NiRe2O8 (P-3m1): theory against experiment

### Lattice constant c
| source | value | notes |
|---|---|---|
| r2SCAN+rVV10 | 5.979 Å | calculated |
| experiment | 6.144 Å | trigonal |
| experiment | 6.141 Å | single crystal, 295 K, single-crystal X-ray diffraction |

### Lattice constant a
| source | value | notes |
|---|---|---|
| r2SCAN+rVV10 | 5.643 Å | calculated |
| experiment | 5.672 Å | single crystal, 295 K, single-crystal X-ray diffraction |